With revM11, we obtain for orthorhombic CH3Cl (Cmc2_1) (at 1.5 GPa) a calculated VBM–CBM gap of 12.96 eV.

Calculations on orthorhombic strontium zincate (Cmcm) with r2SCAN+rVV10 yield a calculated VBM–CBM gap of 2.70 eV. In the lab, SrZnO2 (Pnma) shows a band gap of 3.95 eV (nanostructure, optical absorption edge).

With HSE, we obtain for Au2SbTe (Cm) a calculated VBM–CBM gap of 0.00 eV.

Calculations on Mo2Al3 (Fdd2) with GGA-PBEsol yield a calculated VBM–CBM gap of 0.00 eV.

With HSE, we obtain for orthorhombic HfCu (Cmme) a calculated VBM–CBM gap of 0.00 eV.

With r²SCAN, we obtain for bixbyite-type aluminum(III) oxide a calculated VBM–CBM gap of 6.31 eV. Experiment gives Al2O3 (phase not stated) a band gap of 8.7 eV (approximate value).

With revPBE0, we obtain for trigonal ZrGe2O6 (P-31m) a calculated VBM–CBM gap of 6.14 eV.

Calculations on hexagonal-diamond Ge (P63/mmc) with B1WC yield a calculated VBM–CBM gap of 0.52 eV.

Calculations on tetragonal Cu3Sc3SiSe8 (P-4) with r2SCANh yield a calculated VBM–CBM gap of 2.11 eV.

With LDA, we obtain for triclinic ordered AgAl0.5Ga0.5S0.5Se1.5 (P1) a calculated VBM–CBM gap of 0.83 eV.

With rSCAN, we obtain for tetragonal Rb2SeCl4Br2 (I4/mmm) a calculated VBM–CBM gap of 2.23 eV.

With GGA-PBEsol, we obtain for Ru2GeAl (P4/mmm) a calculated VBM–CBM gap of 0.00 eV.

With LDA, we obtain for Cs3As (Fm-3m) a calculated VBM–CBM gap of 0.69 eV.

With HSE, we obtain for monoclinic Ag2PbZrS2Se2 (C2) (remark: doubtful: it relaxed to a cell whose proportions differ from the given one's by over 8%) a calculated VBM–CBM gap of 1.71 eV.

Calculations on hexagonal Ti6InSi (P-6m2) with HSE yield a calculated VBM–CBM gap of 0.00 eV.

With HSE03, we obtain for trigonal La2Ag2SiZn (P3m1) (on the lattice of La2Ag2SiSn) a calculated VBM–CBM gap of 0.00 eV.